Calculations on LiCuP₂O₆ [C2/c] with DFT (r2SCAN) yield a magnetic moment per atom of 0.0 μB per atom.
Calculations on LuCrO₃ (lutetium chromium oxide) [Pnma] (element: Cr) with PBEsol+U+V (U and V by linear response) yield a largest atomic magnetic moment from PBEsol+U+V of 2.45 μ_B.
With r²SCAN+rVV10, we obtain for Ca₂CuZn₂P₃ (calcium copper zinc phosphide) [P6₃/mmc] a magnetic moment per atom of 0.0 μB per atom.
Calculations on Ag₂TeCl₆ [P3̄1m] with DD-RSH-CAM with spin-orbit coupling yield a theoretical band gap Eg of 2.7 eV.
With DFT-PBE, we obtain for intermetallic SrIr₂Be₂ [I4/mmm] an E_form of -0.4 eV/atom.
With DFT (r2SCAN), we obtain for ordered PdIn₀.₅Ga₀.₅ [P2₁/c] a mass density of 9.59 g/cm3, a decomposition energy (negative if stable) of 63 meV atom⁻¹, a cohesive energy per atom of 3.91 eV/atom and a DOS(EF) of 0.34 per eV per atom.
Calculations on CaTi₂O₄ (calcium titanium oxide) [I4₁/a] with r²SCAN+U yield a mean atomic volume of 13 Å3/atom. In experiments on CaTi2O4 (Cmcm), the volume is 10.87 Å³/atom (diffraction).
Calculations on half-Heusler ZrRhBi with DFT (r2SCAN) yield an E_form of -0.8 eV/atom.
With hybrid DFT (HSE06), we obtain for Cs2TeO3 [P321] a magnetic moment per atom of 0.0 μB per atom.
With spin-polarised G0W0@HSE06 (with PBE+U's spin-orbit coupling added), we obtain for CdMn2O3 [Imm2] (start: HSE06) a fundamental gap from one-shot GW on top of HSE06 including spin–orbit effects of 1.56 eV, an energy separation between spin-up and spin-down conduction band minima from one-shot GW on HSE06 with spin-orbit interaction of 0.00 eV and a separation between the CBM and the lowest empty d state in spin-orbit-corrected one-shot GW starting from HSE06 of 4.51 eV.
Calculations on SrCO₃ [P4₁2₁2] with DFT (r2SCAN) yield a mean atomic volume of 13 Å3/atom. Experimentally, SrCO3 (Pnma) has a volume of 12.76 Å³/atom (diffraction).
Calculations on BeTiN₂ (beryllium titanium nitride) [P3m1] with DFT-PBE yield a mean atomic volume of 9 Å3/atom.
With DFT-PBE, we obtain for YCo₂BeB₅ (yttrium cobalt beryllium boride) [Imm2] a mean atomic volume of 9 Å3/atom.
Calculations on HfZrIrGe (hafnium zirconium iridium germanide) [Pmmn] with DFT-PBE yield a magnetic moment per atom of 0.0 μB per atom.
Calculations on Ra₂BiTaO₆ (radium bismuth tantalum oxide) [Cm] with hybrid DFT (HSE06) yield a theoretical direct band gap of 3.28 eV, a mass density of 9.42 g/cm3 and a decomposition energy (negative if stable) of 24 meV atom⁻¹.
Calculations on Cs₂MnO₃ (cesium manganese oxide) [P2₁/m] with r²SCAN+U yield a magnetic moment per atom of 0.0 μB per atom.
Calculations on h-MnScO₃ with hybrid DFT (HSE06) yield a magnetic moment per atom of 0.3 μB per atom.
Calculations on Cs₃PbO₃I [P6₃/m] with DFT (r2SCAN) yield a mass density of 4.79 g/cm3, a decomposition energy (negative if stable) of 40 meV atom⁻¹ and a cohesive energy per atom of 3.25 eV/atom.
With a study of an altermagnet's splitting in HSE06 (with r²SCAN's k-mesh correction), we obtain for Ca2FeReO6 [P21/c] (remark: from a coarse k-mesh) a mean AM spin splitting at the HSE06 level of 0.039 eV.
Calculations on NbTcO4 [I41md] with DFT (r2SCAN) yield a theoretical direct band gap of 1.09 eV.
With DFT (r2SCAN), we obtain for NaSbS2 [R-3m] a magnetic moment per atom of 0.0 μB per atom.
Calculations on LiCaCrF₆ (lithium calcium chromium fluoride) [P3̄1c] (element: Li) with DFT (r2SCAN) yield an average lithium binding energy Eb of 5.19 eV/atom, an average voltage for full Li extraction of 5.19 V, a ΔV/V0 on Li insertion (V0 = volume of the Li-free host) of -0.5 %, a decomposition energy after full lithium extraction (negative if stable) of 5 meV atom⁻¹ and a theoretical specific energy as a cathode material for lithium batteries of 653 Wh/kg.
Calculations on Li2FeSbO6 [R3] with DFT-PBE yield a mass density of 4.90 g/cm3, a decomposition energy (negative if stable) of 103 meV atom⁻¹ and a cohesive energy per atom of 4.38 eV/atom.
With DFT (r2SCAN), we obtain for Ta₂Co₃Si (tantalum cobalt silicide) [P6₃/mmc] a shear modulus of 134 GPa and an E of 345 GPa.